First-principles data

Task: estimate the DFT-PBEsol result for WO3 in Pbcm (-1.5% uniaxial deformation along [100]) (remark: without LO-TO splitting).
Answer: highest phonon wavenumber at q = 0 (without LO–TO splitting) 1038 1/cm

Task: estimate the DFT-r2SCAN result for Al2SSeTe in Cm (remark: doubtful: two programs disagree under PBEsol).
Answer: conduction-band effective mass 0.48 m_0

Q: What does DFT-PBEsol give for Li2AgAl3Te6 in P31m?
A: The conduction-band effective mass is 0.30 m_0.

Q: What does r2SCAN+SOC give for Mg4Pt3AuGa2 in C2?
A: The density of states N(E) averaged over approximately EF ± 0.2 eV is 0.295 states/eV per atom.

Q: What does DFT-PBEsol give for Pt3TeO2Se3 in Cm (remark: doubtful: the gap is so narrow that the bands may be inverted)?
A: The harmonic mean of the directional hole effective masses is 0.684 m_0.

Task: estimate the LDA+SOC result for Pb3Si4Ge7 in R3m (remark: doubtful: it includes the strain energy of another functional's geometry).
Answer: E_f 0.23 eV per atom

Task: estimate the DFT-r2SCAN result for HgCd3SeTe3 in P3m1.
Answer: conduction-band effective mass 0.05 m_0

Q: What does MVS give for Rb3TaTe2Po2 in Fmm2?
A: The conduction-band effective mass is 0.96 m_0.

Task: estimate the DFT-HSE06 result for InAlS2 in Pnma (using the InAlSe2 cell parameters).
Answer: calculated band-gap energy 1.77 eV

Task: estimate the DFT-HSE06 result for Li2YO6I in R-3 (under 16 GPa pressure).
Answer: calculated band-gap energy 5.42 eV

Task: estimate the MACE-MPA-0+D3(BJ) (machine-learned potential) result for Sb4Se4ICl3 in Cm.
Answer: shear modulus (VRH average) 8.18 GPa, Young's modulus E in the Hill approximation 21.28 GPa, highest zone-center phonon frequency of the computed cell 231.3 1/cm, energy of mixing ΔE_mix (reference states: SbSeCl and SbSeI, both in space group R-3m) 2.480 meV atom⁻¹ and ν (Hill average) 0.301

Q: What does DFT (LDA) give for BaZnO2 in Cmcm (-0.5% (001) biaxial strain)?
A: The V/N is 14.6 Å³ per atom.
In the lab, unstrained BaZnO2 (P3121) shows a volume of 16.84 Å³/atom (diffraction).

Q: What does DFT-PBEsol give for monoclinic V6C5 in C2/m?
A: The E_f is -0.65 eV per atom.

Task: estimate the DFT-HSE06 result for ScTiGe in P4/nmm.
Answer: calculated band-gap energy 0.00 eV

Q: What does PBEsol+DMFT give for Fe3RuPt8 in C2/m (remark: not the ground state)?
A: The largest lasting magnetic moment of any d shell in the paramagnetic regime is 2.728 Bohr magnetons and the largest instantaneous d-shell moment m_inst is 2.925 Bohr magnetons.

Task: estimate the DFT-HSE06 result for MgZn2O3 in I4/mmm (+1.5% (001) biaxial strain).
Answer: calculated minimum direct band gap 4.297 eV
Experimentally, MgZn2O3 (alloy, P63mc) has a band gap of 3.99 eV (film, optical transmission).